crystal  space group  case  observed  functional  volume [Å³/atom]
Mg3 O4 Zn1  Pm-3m  at p = 20 GPa  -  SevenNet-0 (machine-learned potential)  8.8
Au4Zn  R-3m  -1.2% biaxial strain in the (0001) plane  -  DFT (PBE)  17.2
Hf1 N8 Si5  Pm  -  -  GFN1-xTB (tight binding)  12.0
As1 Cd2 I1  P-6m2  at p = 1 GPa  -  MACE-MPA-0 (machine-learned potential)  27.8
theta-Al2O3  -  uniaxial strain ∥ [001]: -1.2%  unstrained Al2O3 (C2/m): volume 9.37 Å³/atom (diffraction)  MACE-MPA-0 (machine-learned potential)  9.6
HfZrCN  Cm  -  -  SevenNet-l3i5 (machine-learned potential)  12.4
As1 Mg2 Rb1 Se1  I-4m2  -  -  r2SCAN meta-GGA  32.1
As2 O6 Sr1  P-31m  -  -  RPBE  13.6
Ti2CS2  I4/mmm  -  -  r2SCAN+D3(BJ)  17.5
rutile TiO2  P42/mnm  at 10 GPa  TiO2 (P42/mnm) at ambient pressure: volume 10.41 Å³/atom (diffraction)  DFT (PBE)  10.2
S1 Se1 Sn2 Te2  P3m1  -  -  rev-vdW-DF2  28.5
In1 Li2 Pb1  Cmcm  -  -  PET-MAD-S 1.6 (machine-learned potential)  21.0
Si7 Sn3  R3m  -1.6% (0001) biaxial strain  -  DFT-LDA  22.7
Na1 Zn2  Fd-3m  at p = 2.5 GPa  -  optB88-vdW  17.3
O4 Si1 Zr1  Cmmm  -  O4 Si1 Zr1 (I41/amd): volume 10.88 Å³/atom (diffraction)  SevenNet-0 (machine-learned potential)  10.5
MgRuP2  R3m  at 2 GPa  -  DFT (PBE)  20.3
Li2TaOsO6  R3  -1.2% biaxial strain in the (0001) plane  -  DFT (PBE)  10.4
HfVO4  Pc  -  -  MACE-MPA-0 (machine-learned potential)  11.0
Al5 Nb1 Ti2  Pmm2  -  -  PET-OMAD-S (machine-learned potential)  15.8
α-MgH2  -  -  volume 10.27 Å³/atom (diffraction)  PET-MAD-S 1.6 (machine-learned potential)  10.0
O4 Ti1 V1  Cmmm  -2.4% (100) biaxial strain  -  MACE-MPA-0 (machine-learned potential)  10.2
Ga3P2Sb  P3m1  -1% biaxial strain in the (0001) plane  -  r2SCAN meta-GGA  22.6
Cd4 S3 Se1  P3m1  -  -  r2SCAN meta-GGA  26.2
Cd3 Mg5  Pmm2  -  -  DFT (PBEsol)  21.3